Computed values

Q: What does DFT (PBEsol) give for B2 AlPd (Pm-3m) (+0.8% uniaxial strain along [110])?
A: The electronic DOS in a window of about ±0.2 eV centered on the Fermi energy is 0.316 states/eV per atom, the energy difference ΔE with respect to the unstrained lattice is 0.340 meV per atom and the uniaxial stress (+ tensile, − compressive) is 1.109 GPa.

Q: What does PET-OMAD-S (machine-learned potential) give for GaInAsBi (R3m) (in the unit cell of GaInAsSb) (remark: without LO-TO splitting)?
A: The highest Γ-point phonon frequency is 245 cm-1.

Task: estimate the DFT (PBEsol) result for TlSr2AsCl2 (P-6m2).
Answer: atomic volume 31.1 Å³ per atom

Q: What does DFT (PBE) give for rhombohedral Al4C3 (R-3m) (+2.4% uniaxial strain along [1-100]) (remark: doubtful)?
A: The conduction-band effective mass is 0.33 m_0.

Task: estimate the DFT (PBEsol) result for InGaTe3 (C2/m).
Answer: mean radius of the first coordination shell around the tellurium site 2.844 Å

Q: What does DFT (PBEsol) give for tetragonal strontium disilicide?
A: The mass density is 3.604 g/cm³, the nearest-neighbor distance averaged over all atoms is 2.601 Å, the length of lattice vector a is 4.391 Å, the c-axis length is 13.74 Å and the average nearest-neighbor distance at the 12-coordinate Sr site is 3.264 Å.
When it is measured, the density is 3.51 g/cm³ (α-ThSi2 type, high-pressure high-temperature synthesised form, X-ray diffraction) and a = 4.438, c = 13.83 Å.

Task: estimate the r2SCAN meta-GGA result for β-tin(IV) nitride (P6_3/m).
Answer: theoretical band gap 0.54 eV
Experimentally, Sn3N4 (Fd-3m) has a band gap of 1.6 eV (powder, soft X-ray absorption and emission spectroscopy).

Q: What does DFT (PBEsol) give for ordered Zn0.5Cd0.5Ga0.5Al1.5O4 (R3m) (-0.75% (0001) biaxial strain)?
A: The theoretical lowest direct band-gap energy E_dir is 2.857 eV.

Task: estimate the DFT (PBEsol) result for a two-dimensional structure of Mg2SnBr6.
Answer: VBM depth below vacuum 6.26 eV

Task: estimate the DFT (PBEsol) result for Na6CSe (Pmmm) (on the lattice of Na6CS).
Answer: nearest-neighbor distance averaged over all atoms 2.543 Å and average nearest-neighbor distance at the 8-coordinate Se site 2.846 Å

Task: estimate the DFT (PBE) result for Zr2HfO6 (P-3m1) (pressure: 10 GPa).
Answer: lowest q = 0 optical phonon frequency ν_opt (minus sign if imaginary) 98.64 cm-1

Q: What does r2SCAN meta-GGA give for Ba2ScTaO6 (P4/mmm) (ε_biax = -3.6% in the (001) plane, all other strains zero) (remark: without LO-TO splitting)?
A: The highest Γ-point phonon frequency is 758 cm-1.

Task: estimate the HSE06 hybrid DFT result for ScYAl2O6 (P-3m1) (at 10 GPa).
Answer: theoretical lowest direct band-gap energy E_dir 6.154 eV

Q: What does PBEsol+D3 give for Li6S2HI (C2) (+1.5% (001) biaxial strain)?
A: The atomic volume is 17.5 Å³ per atom.

Task: estimate the r2SCAN meta-GGA result for NiAs-type molybdenum mononitride (+2.25% (11-20) biaxial strain).
Answer: theoretical band gap 0.00 eV
In the lab, unstrained MoN (P63mc) shows a band gap of 0 eV (a metal, no gap).

Q: What does DFT (PBEsol) give for WMo2C3 (P-6m2) (+2% uniaxial strain along [1-100])?
A: The electronic DOS in a window of about ±0.2 eV centered on the Fermi energy is 0.201 states/eV per atom, the energy difference ΔE with respect to the unstrained lattice is 7.171 meV per atom and the uniaxial stress (+ tensile, − compressive) is 11.59 GPa.

Q: What does DFT (PBE) give for Sn2CGe (P3m1)?
A: The atomic volume is 22.6 Å³ per atom.

Task: estimate the PBE0 result for Li8ZrO6 (R-3).
Answer: theoretical band gap 7.35 eV

Q: What does DFT (PBEsol) give for Mn3Co6Ga2Sb (P-3m1)?
A: The total magnetic moment per atom is 1.18 μB per atom.

Q: What does PET-MAD-S 1.6 (machine-learned potential) give for HfPtSi (Pnma) (+3.6% biaxial strain in the (001) plane)?
A: The atomic volume is 16.7 Å³ per atom.
Experiment gives unstrained HfPtSi (Pnma) a volume of 15.91 Å³/atom (diffraction).

Task: estimate the MEAM (force field) result for CoNi3 (R-3m).
Answer: atomic volume 11.0 Å³ per atom

Task: estimate the r2SCAN meta-GGA result for La2Y2Al2O9 (P3m1).
Answer: formation energy -3.19 eV atom⁻¹

Q: What does PBE+D3(BJ) give for VW2NbS8 (P3m1)?
A: The formation energy is -1.00 eV atom⁻¹.

Task: estimate the DFT (PBEsol) result for Ba2TiSnO6 (Pmm2) (+0.8% uniaxial deformation along [001]) (remark: doubtful).
Answer: hole effective mass m_h* harmonically averaged over directions 1.122 m_0